{"formula": "ZnIn2Se4", "sg": "I-42m", "case": "on the lattice of CdIn2Se4", "xc": "HSE06@PBE", "theoretical smallest direct gap [eV]": 1.523, "experimental value": "ZnIn2Se4 (I-42m): band gap = 1.82 eV (film, 293 K, optical absorption)"}
{"formula": "ordered AlAs0.5Sb0.5", "sg": "Cm", "case": "ε_biax = -0.8% in the (100) plane", "xc": "PET-OMat-S (machine-learned potential)", "energy relative to the unstrained structure [meV/atom]": 1.510, "average in-plane normal stress (+ tensile, − compressive) [GPa]": -1.091}
{"formula": "rutile titanium dioxide", "xc": "DFT-PBE", "V/N [Å³/atom]": 10.7, "experimental value": "volume = 10.41 Å³/atom (diffraction)"}
{"formula": "Cs3BrI2", "sg": "C2/m", "case": "+3% biaxial strain in the (010) plane, other dimensions held", "xc": "DFT-PBEsol", "mean distance to the closest neighbouring atom [Å]": 3.840, "minimum distance from Br to its nearest neighbors [Å]": 3.781, "longest Br bond length in the first coordination shell [Å]": 3.988}
{"formula": "Na6AsPSe8", "sg": "P-4", "case": "-0.75% biaxial strain in the (001) plane", "xc": "DFT-PBEsol", "V/N [Å³/atom]": 23.8}
{"formula": "NbRb3O8", "sg": "I-42m", "xc": "DFT-r2SCAN", "theoretical smallest direct gap [eV]": 3.380}
{"formula": "hcp lithium", "case": "+1.8% [11-20]/[1-100] shear strain", "xc": "DFT-PBEsol", "density of states N(E) averaged over approximately E_F ± 0.2 eV [states/eV per atom]": 0.488, "average Fermi velocity [10⁵ m/s]": 7.629}
{"formula": "CrMg2O4", "sg": "I4/mmm", "xc": "DFT-PBE", "V/N [Å³/atom]": 10.6}
{"formula": "tin monoxide (SnO)", "case": "atomically thin sheet, uniaxial strain ε_xx = -3%, x ∥ shortest lattice vector", "xc": "DFT-r2SCAN", "ionization potential [eV]": 5.73}
{"formula": "CuZnNi2", "sg": "Fm-3m", "xc": "PET-OMat-S (machine-learned potential)", "bulk modulus B [GPa]": 161}
{"formula": "Li5NCl2", "sg": "R-3m", "case": "external pressure of 12 GPa", "xc": "DFT-PBE", "remark": "without LO-TO splitting", "ω_max(Γ) [cm^-1]": 786}
{"formula": "TiNbBa2O6", "sg": "P4/mmm", "case": "ε_biax = +2% in the (110) plane", "xc": "DFT-PBEsol", "V/N [Å³/atom]": 13.5}
{"formula": "Y2CrN2O2", "sg": "P-6m2", "case": "at 2.5 GPa", "xc": "DFT-PBE", "net magnetization [μB/atom]": 0.22}
{"formula": "ordered In0.5Ga1.5O3", "sg": "Cm", "xc": "SevenNet-l3i5 (machine-learned potential)", "V/N [Å³/atom]": 11.8}
{"formula": "Cu6S5Te", "sg": "P3m1", "xc": "DFT-PBE", "formation energy [eV atom⁻¹]": -0.14}
{"formula": "K3TaV2O9", "sg": "P4/mmm", "xc": "DFT-r2SCAN", "formation energy [eV atom⁻¹]": -2.53}
{"formula": "Co3RhRu4", "sg": "Pmm2", "case": "ε_biax = +2% in the (001) plane", "xc": "DFT-PBEsol", "remark": "doubtful", "net magnetization [μB/atom]": 0.38}
{"formula": "ordered In0.25Ga0.25Al0.5N", "sg": "P3m1", "case": "(11-20) biaxial strain, ε_∥ = +2%, ε_⊥ = 0", "xc": "DFT-PBE", "theoretical band gap [eV]": 0.90}
{"formula": "NiCo6Ru", "sg": "Pm", "xc": "DFT-PBEsol", "remark": "doubtful", "density of states N(E) averaged over approximately E_F ± 0.2 eV [states/eV per atom]": 1.359}
{"formula": "MoSSe", "sg": "P6_3mc", "xc": "PBE+D3(BJ)", "theoretical smallest direct gap [eV]": 1.595}
{"formula": "Ni5Pt", "sg": "P2/m", "xc": "MACE-MPA-0 (machine-learned potential)", "bulk modulus B [GPa]": 219}
{"formula": "half-Heusler ScAuSn", "sg": "F-43m", "xc": "DFT-PBEsol", "V/N [Å³/atom]": 22.0, "experimental value": "volume = 22.04 Å³/atom (diffraction)"}
{"formula": "lithium tellurite (Li2TeO3)", "sg": "Cc", "xc": "DFT (LDA)", "formation energy [eV atom⁻¹]": -1.86}
{"formula": "ordered KTa0.5Nb0.5O3", "sg": "Pm", "case": "ε_biax = -1.5% in the (001) plane", "xc": "DFT-PBEsol", "longest K bond length in the first coordination shell [Å]": 2.932, "out-of-plane strain ε_⊥ for the (001) orientation [%]": 1.721}
{"formula": "Ni2Co3Si10", "sg": "Immm", "case": "+2.4% uniaxial deformation along [100]", "xc": "DFT-PBE", "lattice parameter a [Å]": 3.885, "b lattice parameter [Å]": 5.311, "c [Å]": 19.03, "density ρ [g/cc]": 4.862, "mean distance to the closest neighbouring atom [Å]": 2.305, "minimum distance from Ni to its nearest neighbors [Å]": 2.341}
{"formula": "VY2PO8", "sg": "I-4m2", "xc": "PET-OMat-S (machine-learned potential)", "V/N [Å³/atom]": 13.0}
{"formula": "Pt3Fe", "sg": "C2/m", "xc": "DFT-PBE", "remark": "not the ground state", "V/N [Å³/atom]": 15.0, "experimental value": "Pt3Fe (Pm-3m): volume = 14.42 Å³/atom (diffraction)"}
{"formula": "Zn2CdTe3", "sg": "P3m1", "case": "uniaxial ε_[1-100] = +2%, ε_⊥ = 0", "xc": "DFT-PBE", "hole eff. mass (directional harmonic avg.) [m₀]": 0.165, "energy relative to the unstrained structure [meV/atom]": 2.560, "uniaxial stress σ (positive in tension) [GPa]": 1.277}
{"formula": "Nb2TiSi6", "sg": "C222", "xc": "AM05", "density of states N(E) averaged over approximately E_F ± 0.2 eV [states/eV per atom]": 0.252}
{"formula": "LuYSe2F2", "sg": "R-3m", "case": "ε_biax = -1.6% in the (0001) plane", "xc": "MACE-MPA-0 (machine-learned potential)", "energy relative to the unstrained structure [meV/atom]": 5.411, "average in-plane normal stress (+ tensile, − compressive) [GPa]": -2.568}
{"formula": "NbSSe", "sg": "P-3m1", "xc": "WC", "density of states N(E) averaged over approximately E_F ± 0.2 eV [states/eV per atom]": 0.887}
{"formula": "ordered Sn0.5Ge0.5Se0.125Te0.875", "sg": "Cm", "case": "ε_biax = -1.5% in the (100) plane", "xc": "DFT-r2SCAN", "theoretical band gap [eV]": 0.31}